Calculated properties

r2SCAN meta-GGA gives Ca2LaSbO6 (Pc) a theoretical lowest direct bandgap of 4.94 eV.

r2SCAN meta-GGA gives La5Pb3C (P63/mcm) a net spin moment of 0.13 μB per atom.

r2SCAN meta-GGA predicts that PbTlNa2 (Fm-3m) has a net spin moment of 0.00 μB per atom.

DFT (PBEsol) predicts that CdTa2Mg6C (P-3m1) has a volume per atom of 19.1 Å³/atom.

r2SCAN, from the Fermi surface predicts that La5Ge3 (P6_3/mcm) has a mean plasma energy ħω_p of 1.72 eV.

r2SCAN meta-GGA predicts that PbLi3 (Fm-3m) has a volume per atom of 18.5 Å³/atom. Measurements on PbLi3 (Fm-3m) find a volume of 18.69 Å³/atom (diffraction).

r2SCAN+rVV10 gives B2 ScAl (Pm-3m) an E_f of -0.48 eV atom⁻¹.

r2SCAN+rVV10 gives Ta3O7F (Pmma) a volume per atom of 13.2 Å³/atom.

r2SCAN meta-GGA predicts that NaNiSe (P4/nmm) has a hyperbolic window width ΔE of 0.00 eV, a C*ab of 10, a lightness index L* of 59, a color coordinate a* of -2, a b* value of 9 and a solar absorptance αs (flat surface) of 70 %.

HSE06 hybrid DFT predicts that BaSnP2O8 (C2/m) has a theoretical energy band gap of 5.94 eV. In the lab, it shows an optical gap of 3.65 eV (UV absorption edge, UV-Vis absorption).

HSE06 hybrid DFT gives GaAlN2 (Pmn21) a volume per atom of 10.9 Å³/atom.

HSE06 hybrid DFT predicts that Sn5PbN8 (F-43m) has a net spin moment of 0.00 μB per atom.